Simulation summary

orthorhombic NbNi5 (No. 65) was studied in HSE06, where its volume equals 11.5 Å³ per atom.

Within rSCAN, B3AlP3As (Amm2) (at 4.5 GPa) is found to have a volume of 13.9 Å³ per atom.

monoclinic Cu4KNb2S8Tl (No. 6) was studied in HSE06, where its volume equals 24.7 Å³ per atom.

Within r²SCAN+rVV10, rhombohedral Cr3MnTa2 (No. 166) is found to have a volume of 13.3 Å³ per atom.

Within r²SCAN, orthorhombic Al3GaN3P (No. 38) is found to have a volume of 12.7 Å³ per atom.

monoclinic As2Cd3HgP2Sb4 (No. 8) was studied in HSE06, where its volume equals 24.6 Å³ per atom.

Within optB88-vdW, monoclinic AsNbSbTa (No. 7) is found to have a volume of 20.0 Å³ per atom.

orthorhombic Co2PbSn3 (No. 42) (under 8 GPa pressure) was studied in MS0, where its volume equals 17.2 Å³ per atom.

Within rev-vdW-DF2, orthorhombic Cu2S2Se2SiZn (No. 42) (under 4 GPa pressure) is found to have a volume of 18.8 Å³ per atom.

Tl2WO4 (I-42m) was studied in GGA-PBEsol, where its volume equals 26.3 Å³ per atom.

Within vdW-DF3-opt2, RbBiSTe (R3m) is found to have a volume of 33.1 Å³ per atom.

tetragonal CdMgSe2 (No. 115) was studied in WC, where its volume equals 27.5 Å³ per atom.

Within LDA, orthorhombic As4Ga5InNP (No. 25) is found to have a volume of 20.4 Å³ per atom.

Within r²SCAN, orthorhombic GeRh4SiTi2 (No. 65) (+0.75% isotropic strain within the (001) plane) is found to have a volume of 14.0 Å³ per atom.

rhombohedral BiInSe3 (No. 160) (under 3 GPa pressure) was studied in PET-OMat-S+D3(BJ) (machine-learned potential), where its volume equals 25.0 Å³ per atom.

As measured, O2Se (P42/mbc) has a volume of 14.65 Å³/atom (173 K, diffraction). α-O2Se was studied in r²SCAN+D3(BJ), where its volume equals 14.7 Å³ per atom.

CdAl4As4S (R3m) (-0.5% biaxial strain in the (10-10) plane) was studied in SevenNet-l3i5 (machine-learned potential), where its volume equals 23.8 Å³ per atom.

rhombohedral Br6Cu2Sn (No. 148) (under 2 GPa pressure) was studied in r²SCAN+D3(BJ)-ATM, where its volume equals 25.1 Å³ per atom.

Within PET-OMat-S (machine-learned potential), cubic As3NY4 (No. 221) is found to have a volume of 22.5 Å³ per atom.

orthorhombic AgCu3La2 (No. 25) was studied in r²SCAN, where its volume equals 21.7 Å³ per atom.

trigonal Be3Hg3S4Se2 (No. 156) was studied in B3PW91, where its volume equals 20.9 Å³ per atom.

Within MS1, trigonal Mo6Ta2Zr (No. 162) is found to have a volume of 16.5 Å³ per atom.

Experimentally, InO4Ta (P2/c) has a volume of 11.98 Å³/atom (diffraction). Within HSE06, monoclinic InO4Ta is found to have a volume of 12.1 Å³ per atom.

Experimentally, unstrained In3Ni2 (P-3m1) has a volume of 17.65 Å³/atom (diffraction). Within GGA-PBEsol, trigonal In3Ni2 (No. 164) (-1% isotropic strain within the (11-20) plane) is found to have a volume of 17.1 Å³ per atom.

tetragonal CuLaSb2 (No. 129) was studied in r²SCAN, where its volume equals 25.1 Å³ per atom.

Within HSE06, orthorhombic Ag3Ga2InPd3Pt3 (No. 35) is found to have a volume of 15.9 Å³ per atom.

Within optB88-vdW, tetragonal Al2NP (No. 123) is found to have a volume of 12.7 Å³ per atom.

hexagonal Co5W (No. 189) was studied in HSE06 (remark: doubtful), where its volume equals 12.5 Å³ per atom.

cubic Be3CdTe4 (No. 215) was studied in r²SCAN, where its volume equals 25.6 Å³ per atom.

Within PET-MAD-S 1.6 (machine-learned potential), monoclinic IPtSr2 (No. 11) is found to have a volume of 32.6 Å³ per atom.

tetragonal GaRh4TiZn2 (No. 123) was studied in r²SCAN+D3(BJ), where its volume equals 13.4 Å³ per atom.

Zn2GeSiN4 (I-4) (-1% biaxial strain in the (001) plane) was studied in PET-MAD-S 1.6 (machine-learned potential), where its volume equals 10.7 Å³ per atom.